Formula & Space group & System & experimental value & Functional & Remark & Result \\
\hline
MgAu₂Ga & P6₃/mmc, no. 194 & +1% isotropic strain within the (112̄0) plane & unstrained MgAu2Ga (P63/mmc): volume = 17.91 Å³/atom (297 K, diffraction) & WC & - & mean atomic volume 18 Å³ per atom \\
Nb₄MnRu & Pmma, no. 51 & - & - & DFT-LDA & doubtful: it includes the strain energy of another functional's geometry & formation energy -0.1 eV/atom \\
MgLi₂SiS₄ & Aem2, no. 39 & - & - & HSE & doubtful: it includes the strain energy of another functional's geometry & total-energy difference E − E(ordered I4̄2m) 162.9 meV per atom \\
mercury oxide & P3₂21, no. 154 & +2% [112̄0] uniaxial strain & unstrained HgO (Imm2): volume = 16.13 Å³/atom (diffraction) & rev-vdW-DF2 & doubtful: two programs disagree under rev-vdW-DF2 & mean atomic volume 17 Å³ per atom \\
In₂Sc₃N₅ & R3m, no. 160 & - & - & GGA-PBEsol & - & calculated E_g^dir 1.057 eV \\
Hf₃ZrCu₄ & P4/mmm, no. 123 & - & - & r²SCAN & doubtful & mean atomic volume 17 Å³ per atom \\
Sc₃FeO₆ & R3̄, no. 148 & - & - & GGA-PBEsol & not the ground state & mean atomic volume 11 Å³ per atom \\
Mg2MnN3 & P-1 & - & - & HSE & - & maximum local spin moment 1.709 μB \\
Zr₂WTi₂C₅ & R3̄m, no. 166 & at 16 GPa & - & HSE12s & - & mean atomic volume 11 Å³ per atom \\
TiVMn₂S₈ & P1̄, no. 2 & - & - & r²SCAN+rVV10 & - & lattice parameter a 6.569 Å; b 6.569 Å; lattice parameter c 6.718 Å; mass density 3.505 g/cm³; average nearest-neighbor distance 2.355 Å \\
Na₄HgP₂ & R3̄m, no. 166 & under uniaxial strain of +1.5% in the [0001] direction, other dimensions fixed & - & r²SCAN & doubtful & effective mass of electrons 0.24 m₀ \\
Sn₃Zn₂Te₅ & R3̄m, no. 166 & - & - & GGA-PBEsol & - & formation energy -0.2 eV/atom \\
BeCu₂PbS₄ & I4̄2m, no. 121 & - & - & SevenNet-0 (machine-learned potential) & - & polycrystalline shear modulus in the Voigt-Reuss-Hill approximation 18.64 GPa; Young's modulus E in the Hill approximation 51.68 GPa; elastic stiffness constant C11 99.17 GPa; elastic stiffness constant C12 70.94 GPa; elastic stiffness constant C13 66.88 GPa; elastic stiffness constant C33 81.96 GPa \\
silver(I) selenide & Pn3̄m, no. 224 & - & Ag2Se (P212121): volume = 19.86 Å³/atom (290 K, diffraction) & CHGNet 0.3.0 (machine-learned potential) & - & mean atomic volume 32 Å³ per atom \\
Li₂Sn₃PbTe₆ & C2/m, no. 12 & at the lattice parameters of Li₂Sn₃GeTe₆ & - & r²SCAN & - & average nearest-neighbor distance 2.966 Å; average of the 6 shortest interatomic distances from the Pb site 3.103 Å \\
Cs₂KInCl₄ & Cm, no. 8 & - & - & r²SCAN & - & mean atomic volume 38 Å³ per atom \\
C₁₀H₈N₂ & P2₁/c, no. 14 & at 4.5 GPa & - & BEEF-vdW & doubtful & direction-averaged hole mass m_h (harmonic mean) 2.828 m₀ \\
HfMnIrRh & F4̄3m, no. 216 & - & - & r²SCAN & - & average DOS within approximately ±0.2 eV of the Fermi level 0.290 states/eV per atom; mean Fermi velocity ⟨v_F⟩ 4.184 10⁵ m/s; spin polarisation in the vicinity of the Fermi level 43.27 %; polycrystalline shear modulus in the Voigt-Reuss-Hill approximation 76.00 GPa; Young's modulus E in the Hill approximation 202.8 GPa; elastic stiffness constant C11 262.8 GPa \\
GaSc₃N₄ & Imm2, no. 44 & - & - & r²SCAN & - & mass density 4.186 g/cm³; average nearest-neighbor distance 2.057 Å; lattice parameter a 3.581 Å; b 9.085 Å; lattice parameter c 6.356 Å; average of the 5 shortest interatomic distances from the Sc site 2.170 Å \\
ZrTaSe₄ & C2/m, no. 12 & - & - & DFT-LDA & - & average DOS within approximately ±0.2 eV of the Fermi level 0.387 states/eV per atom \\
Ba₄SrCdN₂Bi₂ & Cmmm, no. 65 & - & - & SevenNet-0 (machine-learned potential) & - & formation energy -0.7 eV/atom \\
HfW₄Se₅Te₅ & P3m1, no. 156 & - & - & HSE & doubtful: it includes the strain energy of another functional's geometry & formation energy -0.2 eV/atom \\
RbBrCl2 & R-3m & -2% biaxial strain in the (0001) plane & - & GGA-PBEsol & - & direction-averaged hole mass m_h (harmonic mean) 1.678 m₀; ΔE vs. the undeformed cell 3.743 meV per atom; mean biaxial stress (tension positive) -0.746 GPa \\
Ga2B3N3P2 & I-4m2 & - & - & r²SCAN & doubtful: it relaxed to a cell whose proportions differ from the given one's by over 8% & mean atomic volume 10 Å³ per atom \\